{"compound": "La3YIn4", "space_group": "P4/mmm", "method": "WC", "N(E) within ~0.2 eV of EF [states/eV per atom]": 0.568}
{"compound": "orthorhombic LiCuAg2Cl4 (lithium copper silver chloride)", "space_group": "Pmm2", "method": "PBEsol", "ρ [g/cm³]": 4.018, "⟨dNN⟩ [angstrom]": 2.370}
{"compound": "tetragonal PtCoGeSi", "space_group": "P4mm", "system": "lattice parameters set to PtTiGeSi values", "method": "rSCAN", "average vF [10⁵ m/s]": 2.573, "maximum atom-resolved spin moment [μB]": 0.980}
{"compound": "orthorhombic MoReTe4 (molybdenum rhenium telluride)", "space_group": "Pmmn", "method": "r²SCAN+rVV10", "volume [A^3/atom]": 26}
{"compound": "rhombohedral ordered Cd0.8Zn0.2O", "space_group": "R3m", "system": "P = 8 GPa", "method": "r2SCAN", "remark": "doubtful: the gap is so narrow that the bands may be crossed or inverted", "calculated energy band gap [eV]": 0.1, "measured": "Cd0.8Zn0.2O (alloy, Fm-3m): optical gap = 2.52 eV (film, Optical gap)"}
{"compound": "monoclinic ordered Zr0.5Ti0.5Te2", "space_group": "P2/m", "system": "uniaxial strain ε = -2% along [001]", "method": "rev-vdW-DF2", "total energy per atom referenced to zero strain [meV atom⁻¹]": 2.685, "uniaxial stress (+ tensile, − compressive) [GPa]": -1.478}
{"compound": "tetragonal BaMgPH", "space_group": "P4/nmm", "method": "r2SCAN", "Debye temperature ΘD from the average sound velocity [K]": 331.8}
{"compound": "Ta2TiNb12", "space_group": "I4/m", "system": "-1.5% uniaxial strain along [001]", "method": "HSEsol", "calculated energy band gap [eV]": 0.0}
{"compound": "rhombohedral ZnAlAsSe", "space_group": "R3m", "method": "PET-OMat-S (machine-learned potential)", "lowest ω_opt(Γ) (< 0 if imaginary) [cm⁻¹]": 63.17}
{"compound": "trigonal PbNi2Br6 (lead nickel bromide)", "space_group": "P-31m", "method": "LDA", "bulk modulus K [GPa]": 29}
{"compound": "VFe5S8", "space_group": "Pm", "method": "r2SCAN", "minimum first-shell coordination distance d_min of V [angstrom]": 2.191, "largest V–ligand distance in the first coordination shell [angstrom]": 2.392}
{"compound": "triclinic Zn3PbCd6S2Te8", "space_group": "P1", "method": "PBEsol", "electron effective mass m* [m_e]": 0.13}